Simulation summary

We ran PBEsol on Al₇N₃P₃As (Imm2) (remark: doubtful: the gap is so narrow that the bands may be crossed or inverted) and found that its calculated lowest direct band-gap energy E_dir is 0.308 eV.
When lonsdaleite Si (shear strain of +0.75% between the [112̄0] and [0001] directions) is calculated with vdW-DF3-opt1, the mh* (harmonic average over directions) is 0.263 m0, the E_strained − E_unstrained is 0.169 meV per atom and the shearing stress is 0.357 GPa. Experiment gives unstrained Si (phase not stated) a hole mass of 0.16 m_e (lowest hole mass).
When BeCd₂S₂Se (Imm2) is calculated with r²SCAN, the average volume per atom is 22 Å3/atom.
When HgLiFrSe₂ (I4̄m2) is calculated with PBEsol (remark: doubtful), the static εr is 14.
When Cu₃AgSr₄ (Pmm2) ([100] axis strained uniaxially by -1%) is calculated with r²SCAN, the density of electronic states g(E) within roughly 0.2 eV on either side of the Fermi level is 0.543 states/eV per atom, the E_strained − E_unstrained is 0.342 meV per atom and the applied uniaxial stress (σ > 0 for tension) is -0.280 GPa.
We ran PBEsol on low-temperature monoclinic BiBaO₃ (P2₁/c) and found that its average volume per atom is 16 Å3/atom. Measurements on it find a volume of 16.36 Å³/atom (diffraction).
We ran PET-OMat-S (machine-learned potential) on Ga₂Cu₃Pd₃ (Pmmm) and found that its average volume per atom is 14 Å3/atom.
We ran HSE06 on Mg5SnS4Te2 (P3m1) and found that its calculated lowest direct band-gap energy E_dir is 1.927 eV.
When C₈H₇BrSe₂ (P1̄) is calculated with DD-r2SCANH, the calculated lowest direct band-gap energy E_dir is 2.676 eV.
We ran HSE06+D3(BJ) on SnSe2 (R-3m) and found that its calculated lowest direct band-gap energy E_dir is 1.619 eV. In experiments on SnSe2 (CdI2 type, P-3m1), the smallest direct gap is 1.62 eV (single crystal, 300 K, forbidden direct transitions, optical absorption edge).
When tetragonal scheelite BiVO4 (I41/a) (-0.8% biaxial strain in the (001) plane) is calculated with HSE06, the calculated band gap is 3.4 eV.
When Mo₄W₃ (Fmm2) ([001] axis strained uniaxially by -0.8%) is calculated with r²SCAN, the average volume per atom is 16 Å3/atom.
We ran r²SCAN on HgGeBi2 (I-42d) and found that its lattice parameter along the a axis is 6.638 Å, its c-axis lattice parameter is 12.74 Å, its ρ is 8.176 g/cm³ and its average nearest-neighbor distance is 2.804 Å.
When MnMg₆As₂ (P6̄2m) ([0001] axis strained uniaxially by +1.5%) is calculated with HSE06, the density of electronic states g(E) within roughly 0.2 eV on either side of the Fermi level is 0.197 states/eV per atom, the spin polarisation in the vicinity of the Fermi level is -75.41 % and the maximum site-projected spin moment is 4.248 Bohr magnetons.
We ran DD-RSH-CAM on TaBiBa₂O₆ (R3̄) (external pressure of 4 GPa) and found that its calculated band gap is 4.1 eV. In the lab, TaBiBa2O6 (R-3) shows a band gap of 3.2 eV (film, 40 nm, optical absorption).
When W₃Nb₂Ta₃ (Immm) is calculated with HISS, the density of electronic states g(E) within roughly 0.2 eV on either side of the Fermi level is 0.690 states/eV per atom.